{"formula": "GdFeO3-type bismuth manganite(100) surface", "case": "11.2 Å thick film", "xc": "HSE06 hybrid DFT", "maximum atom-resolved spin moment [Bohr magnetons]": 3.526}
{"formula": "VSe2H", "sg": "R3m", "case": "sheet, 1 layer", "xc": "vdW-DF3-opt1", "calculated band gap [eV]": 1.52}
{"formula": "Sr3InO", "sg": "Pm-3m, cubic", "case": "neutral missing Sr atom, simulation box of 40 atoms", "xc": "r2SCAN meta-GGA", "electronic DOS in a window of about ±0.4 eV centered on the Fermi energy [states/eV per atom]": 0.669}
{"formula": "YFBr2", "case": "neutral Y vacancy in a sheet, 36-atom cell", "xc": "HSE12s", "remark": "doubtful: the run may have ended in a false, metastable or unconverged electronic or spin state", "E_vac − E_CBM [eV]": 6.02}
{"formula": "Si3C", "sg": "P-3m1, trigonal", "case": "neutral C antisite on the Si site (next to 3 C), Si-rich limit, 32-atom supercell", "xc": "PET-MAD-S 1.6 (machine-learned potential)", "energy of formation [eV]": 3.76}
{"formula": "Pd6CdGa", "sg": "P-6m2, hexagonal", "xc": "r2SCAN meta-GGA", "V/N [Å³/atom]": 15.3}
{"formula": "Pt4B", "sg": "R-3m, rhombohedral", "xc": "r2SCAN meta-GGA", "V/N [Å³/atom]": 14.1}
{"formula": "Sr3Zn3Ga", "sg": "P-1, triclinic", "case": "Cu-on-Zn substitution (next to 2 Zn), 1 of 12 replaced", "xc": "r2SCAN meta-GGA", "substitution energy [eV]": 0.37}
{"formula": "Ca4SbTe2Br", "sg": "Cccm, orthorhombic", "xc": "sX-LDA", "median optical excitation energy [eV]": 4.825}
{"formula": "Ca3SiO", "sg": "Pnma, orthorhombic", "xc": "PBE0", "calculated band gap [eV]": 1.19, "measured": "band gap = 0.87 eV (powder, diffuse reflectance)"}
{"formula": "Hf4GaAlN2", "sg": "P-6m2, hexagonal", "case": "neutral Ga antisite on the Al site, 32 atoms per supercell, pure elements as reference", "xc": "vdW-DF2", "remark": "doubtful: it includes the strain energy of another functional's geometry", "energy of formation [eV]": 0.21}
{"formula": "K2TlCl3(001) surface", "sg": "Immm, orthorhombic", "case": "20.0 Å thick film", "xc": "rVV10+SOC", "E_vac − E_CBM [eV]": 1.83}
{"formula": "VCr7(100) surface", "sg": "I4/mmm, tetragonal", "case": "8.0 Å thick film", "xc": "DFT (PBEsol)", "surface energy [J/m²]": 3.54}
{"formula": "InCrBF6", "sg": "P1", "case": "O substituting for F (site 4 of 6), 4.17% O", "xc": "r2SCAN meta-GGA", "a [Å]": 4.764, "b-axis lattice constant [Å]": 5.407, "lattice constant c [Å]": 5.596, "mean nearest-neighbor distance dNN of the dopant site [Å]": 1.389, "relative change in volume per atom [%]": -7.184}
{"formula": "AgCu5", "sg": "Cmmm", "xc": "r2SCAN+SOC", "remark": "doubtful: it includes the strain energy of another functional's geometry", "formation enthalpy [eV/atom]": 0.07}
{"formula": "LiCuAg2Cl4", "sg": "I-42m, tetragonal", "xc": "PET-OMAD-S (machine-learned potential)", "V/N [Å³/atom]": 22.1}